hexagonal Mg2Ni, (10-10) in-plane biaxial strain of -1.2%
functional: r²SCAN
N(E) within ~0.4 eV of E_F: 0.460 states/eV per atom

MgTi4O8 in R-3m, +0.8% biaxial strain in the (0001) plane
functional: PBEsol
N(E) within ~0.4 eV of E_F: 0.332 states/eV per atom
total energy per atom referenced to zero strain: 1.286 meV per atom
avg. in-plane stress (+ = tension): 2.588 GPa

paramelaconite (Cu4O3)
functional: r²SCAN
N(E) within ~0.4 eV of E_F: 0.238 states/eV per atom
spin polarization ratio near the Fermi energy: -8.52 %
maximum site-projected spin moment: 0.557 μB
lab value: ordered moment = 0.46 μB (for Cu, on Cu²⁺, the only magnetic site, by neutron diffraction, on a natural single crystal)

TaCu5 in #182
functional: r²SCAN
remark: doubtful: the average over energy may be far from the value at the Fermi level itself, and can even change the other way
N(E) within ~0.4 eV of E_F: 0.521 states/eV per atom

AuO2 in Fd-3m
functional: rVV10
remark: doubtful
N(E) within ~0.4 eV of E_F: 0.930 states/eV per atom
energy per atom referenced to the Cmcm structure: 138.1 meV per atom

Pd2Si (dipalladium silicide) in #58, pressure: 5 GPa
functional: r²SCAN
N(E) within ~0.4 eV of E_F: 0.405 states/eV per atom

ordered Hf0.375Ti0.625Si in #6
functional: WC
N(E) within ~0.4 eV of E_F: 0.374 states/eV per atom

hexagonal cupric selenide, (0001) in-plane biaxial strain of +1.6%
functional: PBEsol
N(E) within ~0.4 eV of E_F: 0.363 states/eV per atom
total energy per atom referenced to zero strain: 5.937 meV per atom
avg. in-plane stress (+ = tension): 3.087 GPa

TiHf2NbO8 in Cmm2
functional: r²SCAN
remark: doubtful
N(E) within ~0.4 eV of E_F: 0.259 states/eV per atom
spin polarization ratio near the Fermi energy: 82.57 %

TaWMo2Si8 in #119, (001) in-plane biaxial strain of +1%
functional: PBE
remark: doubtful: the average over energy may be far from the value at the Fermi level itself, and can even change the other way
N(E) within ~0.4 eV of E_F: 0.248 states/eV per atom

NbMnB2 in #38, non-spin-polarized
functional: PBE
N(E) within ~0.4 eV of E_F: 0.859 states/eV per atom
total energy relative to the ferromagnetically initialized calculation: 191.8 meV per Mn atom

Mo5B6 in #65, with the lattice vectors of Ta5B6
functional: PBE
N(E) within ~0.4 eV of E_F: 0.476 states/eV per atom